[r2SCAN+D4] C6H2B2Cl2Se4 [P-1], at 2 GPa: average volume per atom = 16.6 Å^3/atom
[r2SCAN+D4] BSe [R-3m]: average volume per atom = 16.3 Å^3/atom
[HSE06+D3] Ga2Te5 [Cmc21], -0.8% uniaxial strain along [100]: average volume per atom = 32.4 Å^3/atom
[PET-OMat-S (machine-learned potential)] Nb5Te4 [I4/m], +2% uniaxial strain parallel to [001]: average volume per atom = 22.9 Å^3/atom [experimental value: unstrained Nb5Te4 (I4/m): volume 21.63 Å³/atom (diffraction)]
[SevenNet-l3i5 (machine-learned potential)] Ga2S2Te [I4_1md], -0.5% uniaxial strain parallel to [100]: average volume per atom = 27.1 Å^3/atom
[PET-OMat-S (machine-learned potential)] Al4Ni [I4/m], (001) biaxial strain, ε = +2.4%: average volume per atom = 14.9 Å^3/atom
[PBEsol] KTlI2 [R-3m]: average volume per atom = 42.2 Å^3/atom
[rVV10] LuOI [P4/nmm]: average volume per atom = 23.2 Å^3/atom [experimental value: volume 22.80 Å³/atom (293 K, diffraction)]
[HSE06] Al2Mg3P4 [C2/c], at a pressure of 6 GPa: average volume per atom = 18.1 Å^3/atom
[PET-OMat-S (machine-learned potential)] MgTiHgGa [Pmmm]: average volume per atom = 18.1 Å^3/atom
[PBEsol] HfCdN2 [I4_1/amd]: average volume per atom = 12.5 Å^3/atom
[PBEsol] Pt4AgPdGe2 [Cm]: average volume per atom = 15.2 Å^3/atom
[PET-OMat-S+D3(BJ) (machine-learned potential)] C4H2N4S4 [C2/c], at a pressure of 3 GPa: average volume per atom = 12.3 Å^3/atom [experimental value: C4H2N4S4 (C2/c) at ambient pressure: volume 15.05 Å³/atom (291 K, diffraction)]
[PBEsol] Pt5S [C2/m]: average volume per atom = 15.3 Å^3/atom
[OFR2] Ti2CrN3 [I4/mmm]: average volume per atom = 9.2 Å^3/atom
[PET-OMat-S (machine-learned potential)] As2InSe4Cl [C2/m]: average volume per atom = 26.1 Å^3/atom